Computed values

Formula; Space group; Case; Theory; Theoretical band gap [eV]; measured
AlGaInP3; Imm2, #44; -; HSE06@PBE; 2.22; -
Ta5HfC6; C2/m, #12; shear strain of +0.75% between the [010] and [001] directions; rev-vdW-DF2; 0.00; -
GaN; Fm-3m, #225; using the ScN cell parameters; SCAN; 0.00; unstrained GaN (P63mc): band gap 3.39 eV (bulk)
ordered Si0.5Ge0.5; Cm, #8; at 3 GPa; optB88-vdW; 0.00; Si0.5Ge0.5 (alloy, amorphous): optical gap 1.43 eV (film, hydrogenated a-Si,Ge:H, about 50 at.% Ge, magnetron sputtered, Tauc plot)
TiO2; P3_121, #152; -; HSEsol; 5.12; TiO2 (phase not stated): band gap 3.0 eV (bulk)
tetragonal TiBaO3; -; -; PBE0; 4.00; band gap 3.3 eV (n-type)
Ti2HfBa3O9; P4mm, #99; [001] axis strained uniaxially by -2%; r²SCAN+rVV10; 2.18; -
Zr3Si3N8; R3, #146; [0001] axis strained uniaxially by +1.6%; HSE06@PBE; 3.78; -
SnMnSe3; R3, #146; [0001] axis strained uniaxially by -1%; HSE06 hybrid DFT; 0.00; -
ordered W0.5Mo0.5Se2; Pm, #6; -; rev-vdW-DF2; 0.00; W0.5Mo0.5Se2 (monolayer, P63/mmc): optical gap 1.65 eV (monolayer, 12 K, photoluminescence)
AlBN2; P3m1, #156; -; DFT (PBE); 4.16; -
Fe2Mn; C2/m, #12; (001) plane strained biaxially by +1.5%; DFT (PBEsol); 0.00; -
ordered Hf0.25Ti0.75O2; C2/m, #12; [001] axis strained uniaxially by +0.75%; GFN1-xTB (tight binding); 1.41; -
CrSe2; Fd-3m, #227; -; r²SCAN+rVV10; 0.00; CrSe2 (1H (trigonal prismatic) monolayer, P63/mmc): band gap 0.75 eV (monolayer, film, nanostructure, scanning tunneling spectroscopy)
SnLa2SrO6; P2_1/c, #14; -; HSE06@PBE; 3.44; -
LiHgC12; P6/mmm; on the lattice of LiZnC12; DFT (PBEsol); 0.00; -